At the GGA-PBEsol level, La4Cu6MnS10 (P-1) shows a volume per atom of 18.5 Å^3/atom. Experimentally, it has a volume of 19.36 Å³/atom (diffraction). At the revPBE+D3 level, rock-salt yttrium monosulfide shows a volume per atom of 20.1 Å^3/atom. Experimentally, YS (Fm-3m) has a volume of 20.65 Å³/atom (diffraction). At the LDA level, CsLu7Se11 (Cmce) shows a volume per atom of 26.5 Å^3/atom. Experiment gives it a volume of 28.19 Å³/atom (293 K, diffraction). According to r2SCAN+D4, NaIn(TeO3)2 (Pbca) has a volume per atom of 14.9 Å^3/atom. In the lab, it shows a volume of 14.96 Å³/atom (298 K, diffraction). At the revPBE+D3 level, TlAsS2 (P21/c) shows a volume per atom of 25.0 Å^3/atom. As measured, TlAsS2 (P21/c) has a volume of 25.61 Å³/atom (diffraction). At the SCAN level, MnPd (Pm-3m) shows a volume per atom of 14.5 Å^3/atom. Experiment gives it a volume of 15.63 Å³/atom (diffraction). At the HSE06+D3 level, LiNb3O8 (lithium triniobate) (P21/c) shows a volume per atom of 11.1 Å^3/atom. Experimentally, it has a volume of 11.39 Å³/atom (diffraction). According to GGA-PBEsol, RhSb3 (Im-3) has a volume per atom of 24.7 Å^3/atom. As measured, RhSb3 (Im-3) has a volume of 24.59 Å³/atom (diffraction). At the vdW-DF2 level, GdFeO3-type YTiO3 shows a volume per atom of 12.3 Å^3/atom. Experiment gives it a volume of 11.55 Å³/atom (293 K, diffraction). According to PET-OMat (a learned potential that was trained on PBE), at its own relaxed structure and not DFT's, alpha-lanthanum dicarbide has a volume per atom of 17.1 Å^3/atom. Experimentally, LaC2 (I4/mmm) has a volume of 16.95 Å³/atom (diffraction). At the PBE0 level, FeSb2O4 (P42/mbc) shows a volume per atom of 16.0 Å^3/atom. As measured, it has a volume of 15.58 Å³/atom (diffraction). According to LDA, wurtzite indium(III) nitride (P63mc) has a volume per atom of 15.1 Å^3/atom. When InN (P63mc) is measured, the volume is 15.39 Å³/atom (diffraction). At the r²SCAN level, L12 YPt3 (Pm-3m) shows a volume per atom of 17.2 Å^3/atom. As measured, it has a volume of 16.84 Å³/atom (diffraction). At the BEEF-vdW level, RbPb2Cl5 (P21/c) shows a volume per atom of 31.5 Å^3/atom. According to revPBE+D3, SeO2 (selenium(IV) oxide) (P42/mbc) has a volume per atom of 15.1 Å^3/atom. In the lab, it shows a volume of 14.65 Å³/atom (173 K, diffraction). According to r2SCAN+rVV10, CoP2 (cobalt diphosphide) (P21/c) has a volume per atom of 12.8 Å^3/atom. According to rev-vdW-DF2, ScCl3 (scandium(III) chloride) (R-3) has a volume per atom of 25.6 Å^3/atom. Experimentally, ScCl3 (R-3) has a volume of 26.11 Å³/atom (293 K, diffraction). At the revPBE level, Mo2S3 (dimolybdenum trisulfide) (P21/m) shows a volume per atom of 17.1 Å^3/atom. When Mo2S3 (P21/m) is measured, the volume is 16.48 Å³/atom (diffraction). According to PET-OMATPES (a learned potential that was trained on r2SCAN), at its own relaxed structure and not DFT's, L12 YPd3 (Pm-3m) has a volume per atom of 17.2 Å^3/atom. Experiment gives it a volume of 16.89 Å³/atom (diffraction). According to revTPSS, rock-salt manganese monoxide has a volume per atom of 10.7 Å^3/atom. Experiment gives MnO (Fm-3m) a volume of 10.96 Å³/atom (diffraction). At the AM05 level, tetragonal sodium tetrahydroborate (P42/nmc) shows a volume per atom of 9.3 Å^3/atom. At the rev-vdW-DF2 level, Cr3Si (trichromium silicide) (Pm-3n) shows a volume per atom of 11.3 Å^3/atom. In the lab, it shows a volume of 11.81 Å³/atom (diffraction). According to HSE06, Cs2Ag2TiS4 (P42/mcm) has a volume per atom of 28.6 Å^3/atom. In the lab, Cs2Ag2TiS4 (P42/mcm) shows a volume of 27.35 Å³/atom (153 K, diffraction). According to revPBE+D3, rhombohedral CsGeCl3 (R3m) has a volume per atom of 32.4 Å^3/atom.